Calculated properties

In<sub>7</sub>GaN<sub>5</sub>As<sub>3</sub> (P3m1, No. 156) by SOGGA → volume 18.8 Å³ per atom
ZnSnGePAs (P1, No. 1), -1% biaxial strain in the (001) plane by revTPSS → density of states within about 0.2 eV of the Fermi level 0.046 states/eV per atom
Ag<sub>2</sub>HgPbS<sub>2</sub>Te<sub>2</sub> (C2, No. 5), +2% uniaxial strain along [010] by MACE-MPA-0 (machine-learned potential) → energy relative to the unstrained cell 0.536 meV/atom, uniaxial stress, positive in tension 0.282 GPa
AlB2-type HfB<sub>2</sub>, +3% uniaxial strain along [0001] by CHGNet 0.3.0 (machine-learned potential) → energy relative to the unstrained cell 6.262 meV/atom, uniaxial stress, positive in tension 6.358 GPa
Sr<sub>3</sub>HfTiMnO<sub>9</sub> (P3m1, No. 156), on the lattice of Ba3HfTiMnO9 by DFT-r2SCAN → net magnetic moment 0.20 μB per atom
Re3Pb (P4mm) by rSCAN (remark: doubtful: it includes the strain energy of another functional's geometry) → formation energy 0.95 eV per atom
SnReSe4 (C2/m) by r2SCAN+rVV10 → density of states within about 0.2 eV of the Fermi level 0.418 states/eV per atom, spin polarisation near the Fermi level 35.54 %
C<sub>4</sub>H<sub>9</sub>As<sub>7</sub> (P2<sub>1</sub>/m, No. 11) by rVV10 → mean distance from the As site to its 2 nearest neighbours 2.102 Å
CsCl-type CoSi (Pm-3m, No. 221), -1% uniaxial strain along [111] by PBEsol+SOC → computed band gap 0.00 eV
triclinic Ag<sub>2</sub>Mo<sub>2</sub>O<sub>7</sub>, +1% biaxial strain in the (100) plane by PET-MAD-S 1.6 (machine-learned potential) → volume 13.7 Å³ per atom [lab value: unstrained Ag2Mo2O7 (P-1): volume 13.36 Å³/atom (diffraction)]
yttrium indium oxide (Y<sub>4</sub>In<sub>2</sub>O) (P2<sub>1</sub>/m, No. 11) by MACE-MPA-0 (machine-learned potential) → formation energy -1.19 eV per atom
Ti<sub>2</sub>GeAs<sub>3</sub> (P-4m2, No. 115) by DFT-PBEsol → bulk modulus 123 GPa
manganese telluride (MnTe) (P6<sub>3</sub>/mmc, No. 194), +2% biaxial strain in the (0001) plane, other dimensions held by DFT-r2SCAN → net magnetic moment 0.00 μB per atom
zinc lead oxide (ZnPbO<sub>3</sub>) (R32, No. 155), R32 order with 57% unlike pairs by r2SCANh → computed band gap 1.09 eV
potassium iridium sulfide (KIrS<sub>2</sub>) (P-3m1, No. 164) by DFT-PBEsol → formation energy -0.77 eV per atom
phenanthrene (C<sub>14</sub>H<sub>10</sub>), at 6 GPa by HSEsol → computed band gap 3.03 eV
Y2NiAl4Ge2 (I4/mmm), -2.4% biaxial strain in the (110) plane by DFT-r2SCAN → volume 17.6 Å³ per atom
PtGeO<sub>2</sub> (P4/nmm, No. 129) by vdW-DF-cx → density of states within about 0.2 eV of the Fermi level 0.679 states/eV per atom
Mg<sub>2</sub>Ti<sub>2</sub>Ir<sub>2</sub>InAl (P-4m2, No. 115) by LAK (remark: doubtful) → mean electron effective mass 2.28 electron masses
GeH3Cl (Cmc21), at 1 GPa by rev-vdW-DF2 → computed band gap 4.34 eV
Pt<sub>2</sub>AgCu<sub>2</sub> intermetallic (I4mm, No. 107) by PET-OMat-S (machine-learned potential) → formation energy -0.02 eV per atom
NbCo4Pt (F-43m), -1.5% biaxial strain in the (001) plane by DFT (LDA) → volume 11.5 Å³ per atom
Pb<sub>4</sub>Ga<sub>4</sub>GeS<sub>12</sub> (P-42<sub>1</sub>c, No. 114), +1.2% biaxial strain in the (001) plane by PET-OMAD-S (machine-learned potential) → energy relative to the unstrained cell 1.348 meV/atom, mean in-plane stress, positive in tension 0.766 GPa
Al<sub>2</sub>SSe<sub>2</sub> (Cc, No. 9), -0.5% uniaxial strain along [001] by DFT-HSE06 → mean electron effective mass 0.26 electron masses